First-principles data

## tetragonal Fe<sub>4</sub>AsPCl<sub>2</sub> [P4mm, tetragonal], ferromagnetically ordered
r²SCAN results
remark: doubtful: it includes the strain energy of another functional's geometry
enthalpy of formation: -0.13 eV atom⁻¹

## monoclinic Sn<sub>2</sub>Bi<sub>2</sub>Se<sub>5</sub> [Cm, monoclinic]
r²SCAN results
remark: doubtful: the gap is so narrow that the bands may be crossed or inverted
theoretical bandgap energy: 0.03 eV

## KCrS2 [R-3m], on the lattice of KTiS2
PBEsol results
magnetic moment per atom: 0.75 μ_B/atom

## cubic TlAlO<sub>2</sub> [Fd-3m, cubic]
HSE06@PBE results
theoretical bandgap energy: 3.56 eV

## trigonal InGaAs<sub>2</sub> [P3m1, trigonal], +0.8% (0001) biaxial strain
r²SCAN results
E(ε) − E(0): 1.414 meV atom⁻¹
mean in-plane normal stress in the tension-positive convention: 1.087 GPa

## CdHgSeTe [P3m1]
MACE-MPA-0 (machine-learned potential) results
elastic modulus C<sub>44</sub>: 10.93 GPa
Poisson's ratio from the Hill-averaged bulk and shear moduli: 0.341
polycrystalline longitudinal elastic wave velocity v<sub>l</sub>: 2.860 km s⁻¹
speed of sound (shear waves, polycrystal): 1.406 km s⁻¹
Debye temperature (elastic): 145.3 K

## CsTlBr3 [Pm-3m], -1.5% uniaxial strain along [110]
PET-OMAD-S (machine-learned potential) results
mean atomic volume: 37.3 Å^3/atom

## cubic LiCd [Pm-3m, cubic]
PBEsol results
remark: without LO-TO splitting
highest Γ-point phonon frequency: 318 1/cm

## α-bismuth
LDA results
mean atomic volume: 33.9 Å^3/atom
observed: volume = 35.07 Å³/atom (78 K, diffraction)

## trigonal HfMoC [P3m1, trigonal]
SevenNet-l3i5 (machine-learned potential) results
isotropic shear modulus μ (Hill approximation): 81.47 GPa
polycrystalline Young's modulus (Hill): 216.8 GPa
elastic modulus C<sub>11</sub>: 314.8 GPa
elastic modulus C<sub>12</sub>: 127.7 GPa
elastic modulus C<sub>13</sub>: 173.8 GPa
elastic modulus C<sub>33</sub>: 360.3 GPa

## hexagonal rubidium arsenide, -1% (0001) biaxial strain
PBE+D4 results
E(ε) − E(0): 0.669 meV atom⁻¹
mean in-plane normal stress in the tension-positive convention: -0.271 GPa

## orthorhombic CuAgCr<sub>2</sub>Ti<sub>2</sub>S<sub>8</sub> [Imm2, orthorhombic], ε = +3% along [100], all other strain components zero
PBEsol results
maximum local spin moment: 2.738 Bohr magnetons
E(ε) − E(0): 6.644 meV atom⁻¹
uniaxial stress σ (positive in tension): 4.137 GPa

## AuNaTe4 [P2/c]
MACE-MPA-0 (machine-learned potential) results
remark: doubtful: it relaxed to a cell whose proportions differ from the given one's by over 8%; without LO-TO splitting
highest Γ-point phonon frequency: 171 1/cm

## cubic PdFe [Pm-3m, cubic]
PBE results
remark: not the ground state
mean atomic volume: 14.2 Å^3/atom

## orthorhombic W<sub>3</sub>MoO<sub>12</sub> [Amm2, orthorhombic]
PBEsol results
enthalpy of formation: -2.15 eV atom⁻¹

## orthorhombic TaVO<sub>5</sub> [Pmc2<sub>1</sub>, orthorhombic]
r²SCAN results
volumetric mass density: 4.845 g/cm^3
mean NN distance: 1.782 angstrom
a: 3.414 angstrom
b: 5.154 angstrom
cell parameter along the c axis: 12.15 angstrom
average distance from the V site to its 5 nearest neighbors: 1.808 angstrom

## tetragonal ScGaP<sub>2</sub>O<sub>8</sub> [P-4, tetragonal]
r²SCAN results
remark: doubtful
hole effective mass m<sub>h</sub>* harmonically averaged over directions: 5.954 m0

## orthorhombic HfZrSe<sub>4</sub> [Cmmm, orthorhombic], lattice fixed to that of HfVSe<sub>4</sub>
PBEsol results
mean NN distance: 2.544 angstrom
average distance from the Zr site to its 6 nearest neighbors: 2.559 angstrom

## hexagonal cadmium fluoride (CdF<sub>2</sub>) [P6<sub>2</sub>22, hexagonal]
PBEsol results
volumetric mass density: 2.635 g/cm^3
mean NN distance: 2.116 angstrom
a: 6.672 angstrom
cell parameter along the c axis: 7.378 angstrom
average distance from the Cd site to its 4 nearest neighbors: 2.116 angstrom
observed: CdF2 (Fm-3m): density = 6.33 g/cm³ (298 K)

## trigonal ScLuTi<sub>2</sub>O<sub>6</sub> [P-3m1, trigonal]
WC results
theoretical bandgap energy: 0.00 eV

## TiCl4 [P2/c]
GLLB-SC results
remark: doubtful
hole effective mass m<sub>h</sub>* harmonically averaged over directions: 1.455 m0

## BaBr2 [Fm-3m], on the lattice of BaCl2
GW (G₀W₀@PBE) results
theoretical bandgap energy: 6.90 eV

## Ge2VSbTe5 [P3m1], -0.8% biaxial strain in the (0001) plane
revPBE results
magnetic moment per atom: 0.23 μ_B/atom

## hexagonal Ti<sub>3</sub>MoS<sub>8</sub> [P-6m2, hexagonal], [11-20] axis strained uniaxially by +2.4%
GFN1-xTB (tight binding) results
remark: doubtful: the cells may be in different spin or electronic states, so their differences needn't come from the stated change
average DOS within approximately ±0.4 eV of the Fermi level: 0.620 states/eV per atom
E(ε) − E(0): 3.517 meV atom⁻¹

## monoclinic VWSi<sub>4</sub> [C2/m, monoclinic], ε = +3% along [010], all other strain components zero
PBEsol results
average DOS within approximately ±0.2 eV of the Fermi level: 0.331 states/eV per atom
E(ε) − E(0): 11.40 meV atom⁻¹
uniaxial stress σ (positive in tension): 9.426 GPa

## Ni<sub>2</sub>AsI, two-dimensional (2D) nanosheet
rSCAN results
average DOS within approximately ±0.2 eV of the Fermi level: 0.750 states/eV per atom
spin polarization ratio near the Fermi energy: -45.41 %
maximum local spin moment: 0.656 Bohr magnetons

## Sn2ZrTiO6 [Amm2]
PBE results
remark: without LO-TO splitting
highest Γ-point phonon frequency: 692 1/cm

## rhombohedral CdZn<sub>4</sub>S<sub>4</sub>Te [R3m, rhombohedral], +2% (0001) biaxial strain
PBE results
lattice strain perpendicular to the (0001) planes: -1.204 %

## tetragonal MnAgAl<sub>2</sub> [P4/mmm, tetragonal]
PBE results
magnetic moment per atom: 0.51 μ_B/atom

## rock-salt silver chloride, +1.6% (111) biaxial strain
GFN1-xTB (tight binding) results
remark: doubtful
hole effective mass m<sub>h</sub>* harmonically averaged over directions: 0.904 m0

## orthorhombic FeCo<sub>2</sub>Mn [Pmmm, orthorhombic]
PET-OMat-S (machine-learned potential) results
enthalpy of formation: 0.04 eV atom⁻¹

## tetragonal double perovskite Sr2CdWO6 [I4/m, No. 87]
LDA results
theoretical bandgap energy: 3.00 eV